First-principles data

Calculations on ordered GaP0.5As0.5 (P3m1) (+3% equibiaxial strain in (0001), other strain components zero) with PET-OMAD-S (machine-learned potential) yield a strain-induced change in total energy of 19.90 meV atom⁻¹ and an average in-plane stress (tensile positive) of 4.697 GPa.
Calculations on CsCl-type AlCo with r2SCAN+SOC yield a volume of 11.3 A^3/atom.
With DFT (PBEsol), we obtain for A15 V3Ga (Pm-3n) (spins alternating (111) planes) an average DOS within approximately ±0.2 eV of the Fermi level of 1.855 states/eV per atom, a maximum local spin moment of 0.000 μB and an energy relative to the ferromagnetically initialized configuration of 0.00 meV per V atom.
Calculations on Ba2BiTaO6 (Amm2) (in the unit cell of Pb2BiTaO6) with HSE06@PBE yield a calculated smallest valence-to-conduction band gap at the same k-point of 1.925 eV. In the lab, Ba2BiTaO6 (R-3) shows a band gap of 3.2 eV (film, 40 nm, optical absorption).
Calculations on antifluorite lithium sulfide (Fm-3m) with r2SCAN+D3(BJ) yield a volume of 15.1 A^3/atom. In the lab, Li2S (Fm-3m) shows a volume of 15.62 Å³/atom (diffraction).
With LDA+U, we obtain for KLaTi2O6 (Fm-3m) a volume of 11.5 A^3/atom.
Calculations on Hf3ZrO8 (Cmmm) (at 15 GPa) with optB88-vdW yield a calculated band gap Eg of 3.68 eV.
Calculations on Ge2SeTe (P4/mmm) (at 1 GPa) with r2SCAN meta-GGA yield a ΔV/V of -1.666 %.
Calculations on phenacite-type germanium nitride with DFT (PBE) yield a formation energy per atom of -0.03 eV atom⁻¹. As measured, Ge3N4 (phase not stated) has a formation enthalpy of -68.2 kJ/mol (298 K).
With PET-OMat-S (machine-learned potential), we obtain for Pb3ZnSSe3 (R3m) a formation energy per atom of -0.46 eV atom⁻¹.
Calculations on PbAs2O6 (P-31m) (at 2.5 GPa) with HSE06 hybrid DFT yield a calculated smallest valence-to-conduction band gap at the same k-point of 4.090 eV.
With MACE-MPA-0 (machine-learned potential), we obtain for NaLiCu2Se2 (P4mm) (under uniaxial strain of +3% in the [001] direction, other dimensions fixed) a strain-induced change in total energy of 1.168 meV atom⁻¹ and a tension-positive uniaxial stress of 0.593 GPa.
Calculations on CsFeS2 (Immm) (+3% biaxial strain in the (001) plane, other dimensions held) with SevenNet-0 (machine-learned potential) yield a strain-induced change in total energy of 5.876 meV atom⁻¹ and an average in-plane stress (tensile positive) of 0.958 GPa.
With MACE-MPA-0 (machine-learned potential), we obtain for rock-salt vanadium monohydride (remark: without LO-TO splitting) a highest Γ-point phonon frequency of 953 cm⁻¹.
Calculations on Ti5SiN8 (F-43m) with DFT (PBE) yield a conduction-band effective mass of 0.26 m₀.
Calculations on platinum disulfide (P-3m1) (+2% equibiaxial strain in (0001), other strain components zero) with PBE+D3(BJ) (remark: doubtful: the gap is so narrow that the bands may be crossed or inverted) yield a calculated smallest valence-to-conduction band gap at the same k-point of 0.678 eV.
Calculations on EuZr3O4F6 (Fm-3m) with PBE+U yield a maximum local spin moment of 6.740 μB.
Calculations on cadmium telluride (P6422) with HSE06@PBE yield a calculated band gap Eg of 0.82 eV. As measured, CdTe (F-43m) has a band gap of 1.44 eV.
Calculations on ordered Sn0.5Si0.5C (P3m1) with SevenNet-l3i5 (machine-learned potential) yield a polycrystalline shear modulus in the Voigt-Reuss-Hill approximation of 94.40 GPa, an E_Hill of 240.9 GPa, an elastic modulus C11 of 307.6 GPa, an elastic modulus C12 of 129.7 GPa, an elastic modulus C13 of 92.99 GPa and an elastic modulus C33 of 365.8 GPa.
Calculations on LaZn2 (P6/mmm) (+2.25% shear, axes [1-100] and [0001]) with r2SCAN meta-GGA yield an average DOS within approximately ±0.2 eV of the Fermi level of 0.992 states/eV per atom, an average electron speed at the Fermi level of 3.339 10⁵ m/s, a strain-induced change in total energy of 0.275 meV atom⁻¹ and a shear stress component of 0.222 GPa.
Calculations on cubic perovskite calcium hafnate with MACE-MPA-0 (machine-learned potential) yield a volume of 13.8 A^3/atom.
With GFN1-xTB (tight binding), we obtain for 14H-silicon carbide (+3% (0001) biaxial strain) a conduction-band effective mass of 0.64 m₀. As measured, unstrained SiC (α, P63mc) has an electron mass of 0.6 m_e (averaged effective mass).
Calculations on ordered Al0.5In0.5 (P4/mmm) with DFT (PBE) yield a volume of 22.2 A^3/atom.
With DFT (PBEsol), we obtain for Co3PtNi3 (R3m) (uniaxial [0001] strain of +1%) an average DOS within approximately ±0.2 eV of the Fermi level of 1.270 states/eV per atom, a spin polarization ratio near the Fermi energy of -73.10 %, a maximum local spin moment of 1.701 μB, a strain-induced change in total energy of 1.195 meV atom⁻¹ and a tension-positive uniaxial stress of 3.562 GPa.
Calculations on LiCoNiF6 (P42nm) with PBE+U yield a maximum local spin moment of 3.260 μB.
With GW (G0W0 from PBE), we obtain for half-Heusler ZrCoBi (uniaxial [110] strain of +0.75%) a calculated band gap Eg of 1.18 eV.
Calculations on Mg2Co3Fe3C2 (P-4m2) with MACE-MPA-0 (machine-learned potential) (remark: without LO-TO splitting) yield a highest Γ-point phonon frequency of 547 cm⁻¹.
Calculations on an atomically thin sheet of GeBi2Te4 (uniaxially strained by +2% along a shortest lattice vector) with DFT (PBE) yield a strain-induced change in total energy of 1.923 meV atom⁻¹ and a uniaxial stress (tension positive) of 1.413 N/m.
Calculations on ordered PbSe0.5Te0.5 (P-4m2) with DFT (PBE) yield a calculated smallest valence-to-conduction band gap at the same k-point of 0.767 eV. Measurements on PbSe0.5Te0.5 (alloy, Fm-3m) find a band gap of 0.3 eV (300 K, optical gap).
Calculations on Sn6Ge5Si (Cm) with PET-OMat-S (machine-learned potential) yield a polycrystalline shear modulus in the Voigt-Reuss-Hill approximation of 27.72 GPa, an E_Hill of 68.89 GPa, a polycrystalline Poisson's ratio ν (Hill average) of 0.242, an empirically estimated Vickers hardness of 4.186 GPa, a longitudinal wave velocity of the polycrystalline aggregate of 3.983 km s⁻¹ and a polycrystalline transverse sound velocity of 2.322 km s⁻¹.
Calculations on ZrIr4Zn (F-43m) (at 4.5 GPa) with MACE-MPA-0 (machine-learned potential) yield a volume of 16.1 A^3/atom.
With MACE-MPA-0+D3(BJ) (machine-learned potential), we obtain for ZnAl2SiO6 (P-3m1) a volume of 10.2 A^3/atom.